Simulation summary

At the MEAM (force field) level, CoAl (space group R-3m) shows a volume of 13.3 Å3/atom. According to RPBE+D3, wurtzite AlSb (space group P6_3mc, no. 186) has a volume of 29.8 Å3/atom. As measured, AlSb (F-43m) has a volume of 28.86 Å³/atom (diffraction). At the EAM (force field) level, FeNi3 (space group R-3m, no. 166) (+1% uniaxial strain along [11-20]) shows a volume of 10.8 Å3/atom. When unstrained FeNi3 (Pm-3m) is measured, the volume is 11.14 Å³/atom (diffraction). At the LDA level, MoW2S6 (space group P3m1, no. 156) (+1.5% biaxial strain in the (0001) plane) shows a volume of 17.3 Å3/atom.